AgZnAsO4 (I-4) by r²SCAN (remark: without LO-TO splitting) -> highest zone-center phonon 831 cm-1
CsFr3Br4Cl4 (Amm2, No. 38) by PET-MAD-S 1.6 (machine-learned potential) (remark: without LO-TO splitting) -> highest zone-center phonon 250 cm-1
pyrite PtN2, under biaxial strain of +2.4% in the (001) plane, other dimensions fixed by r²SCAN (remark: without LO-TO splitting) -> highest zone-center phonon 863 cm-1 [measured: unstrained PtN2 (Pa-3): highest zone-centre phonon 892 cm⁻¹ (Raman)]
Rh2Ta5 (I4/mmm, No. 139) by SevenNet-0 (machine-learned potential) (remark: without LO-TO splitting) -> highest zone-center phonon 204 cm-1
ordered GaAs0.8Sb0.2 (I-4m2, No. 119) by GGA-PBEsol (remark: without LO-TO splitting) -> highest zone-center phonon 266 cm-1
ordered In0.5Ga0.5P0.25As0.75 (R3m, No. 160) by r²SCAN (remark: without LO-TO splitting) -> highest zone-center phonon 328 cm-1
Zn3SrBaO5 (Amm2, No. 38) by r²SCAN (remark: without LO-TO splitting) -> highest zone-center phonon 623 cm-1
Ni3PtGe2 (P4mm, No. 99) by PET-OMat-S (machine-learned potential) (remark: without LO-TO splitting) -> highest zone-center phonon 299 cm-1
scheelite-type LuVO4 (I41/a), +2.4% biaxial strain in the (110) plane, other dimensions held by GGA-PBEsol (remark: without LO-TO splitting) -> highest zone-center phonon 806 cm-1 [measured: unstrained LuVO4 (I41/a): highest zone-centre phonon 830 cm⁻¹ (Raman)]
AgCaSb (P63mc, No. 186) by PET-OMAD-S (machine-learned potential) (remark: without LO-TO splitting) -> highest zone-center phonon 213 cm-1
ordered Sn0.125Ge0.625Si0.25 (P3m1, No. 156) by r²SCAN (remark: without LO-TO splitting) -> highest zone-center phonon 467 cm-1
CdP2O6 (P-31m, No. 162) by GGA-PBEsol (remark: without LO-TO splitting) -> highest zone-center phonon 880 cm-1